First-principles data

When Bi2CoGeO6 in #146 is calculated with GGA-PBE, the net moment is 0.30 μB per atom.
When CrCsP2Se7 in #5 ([100] axis strained uniaxially by +0.5%) is calculated with GGA-PBEsol, the net moment is 0.27 μB per atom.
We ran PBE+U on CdV4O8 in #12 and found that its net moment is 0.15 μB per atom.
We ran LAK on NiCo2Ir in #156 ([1-100] axis strained uniaxially by +1%) and found that its net moment is 1.33 μB per atom.
We ran r²SCAN on MnCoNi in P3m1 (remark: doubtful) and found that its net moment is 1.80 μB per atom.
We ran rev-vdW-DF2 on CrNbS2Se2 in P2/m (+2.4% uniaxial strain along [010], other dimensions held) and found that its net moment is 0.43 μB per atom.
When Pt4Ni4Ge3V5 in #6 is calculated with RPBE, the net moment is 0.20 μB per atom.
We ran rev-vdW-DF2 on Sn2ReMoTe8 in #156 and found that its net moment is 0.02 μB per atom.
We ran PW91 on SrVO3 in Pm-3m (on the lattice of SrMoO3) and found that its net moment is 0.09 μB per atom.
We ran PBE+U on Mn2Ti7Ag2O19 in #12 and found that its net moment is 0.20 μB per atom.
When LiLa2RuO6 in P21/c (-2.25% biaxial strain in the (010) plane, other dimensions held) is calculated with PBE+rVV10L, the net moment is 0.30 μB per atom.
When BiMnS3 in C2/m (+2.25% biaxial strain in the (010) plane) is calculated with rev-vdW-DF2, the net moment is 0.00 μB per atom.
When FePt2Ni in P4/mmm (+2.4% uniaxial strain along [001]) is calculated with GGA-PBE, the net moment is 1.06 μB per atom.
When CoMnAs in #129 (+2% biaxial strain in (001), no Poisson relaxation) is calculated with GGA-PBEsol, the net moment is 1.06 μB per atom.
We ran GGA-PBE on FeMnTe2 in #164 and found that its net moment is 1.17 μB per atom.
When MnSn0.166667Ge0.166667C0.333333 (alloy, Pm-3m) is measured, the saturation moment per atom is 0.144 μB (1.8 K, isothermal magnetization M(H)). When SnMn6GeC2 in #123 is calculated with DFT-LDA, the net moment is 0.58 μB per atom.
We ran PBE+U on LiLuCrO4 in P4/nmm and found that its net moment is 0.29 μB per atom.
We ran r²SCAN on TiY2LaO6 in #156 and found that its net moment is 0.10 μB per atom.
In experiments on CoFe (CuZn type, Pm-3m), the saturation moment per atom is 2.35 μB (0 K, ordered state). When CoFe in R-3m is calculated with GGA-PBEsol, the net moment is 2.01 μB per atom.
When L12 Co3Al is calculated with GGA-PBE, the net moment is 0.96 μB per atom.
When CuAg2Co in #25 (under 12 GPa pressure) is calculated with GGA-PBEsol, the net moment is 0.38 μB per atom.
When VGaTe4 in #10 is calculated with PW91, the net moment is 0.00 μB per atom.
In experiments on LaFeO3 (orthorhombic perovskite, Pnma), the saturation moment per atom is 0.0088 μB (single crystal, in a saturating field, weak ferromagnetic moment of canted antiferromagnet, bulk). When LaFeO3 in P3m1 is calculated with HSE, the net moment is 1.00 μB per atom.
When layered NiLiO2 in #166 ((0001) biaxial strain, ε = +1.5%) is calculated with revPBE, the net moment is 0.25 μB per atom.
We ran PBE+D3(BJ) on TiV3S4Se4 in #187 and found that its net moment is 0.21 μB per atom.
When Mn in #229 is calculated with revPBE (remark: not the ground state), the net moment is 0.88 μB per atom.
When Ni5Pt in #164 is calculated with GGA-PBEsol, the net moment is 0.56 μB per atom.
In experiments on FePd3 (Pm-3m), the saturation moment per atom is 1.06 μB (Cu3Au type, 300 K). We ran PW91 on L12 FePd3 (remark: doubtful) and found that its net moment is 1.07 μB per atom.
We ran GGA-PBEsol on Fe2Mn in #12 ([100] axis strained uniaxially by -2.25%) (remark: doubtful) and found that its net moment is 0.00 μB per atom.
We ran DFT-LDA on NbV2TiO8 in #47 ([100] axis strained uniaxially by +1.6%) and found that its net moment is 0.23 μB per atom.
When TiNbCrN3 in P3m1 is calculated with GGA-PBEsol, the net moment is 0.36 μB per atom.
We ran r²SCAN on MnBr2 in #12 (under 1.5 GPa pressure) and found that its net moment is 0.00 μB per atom.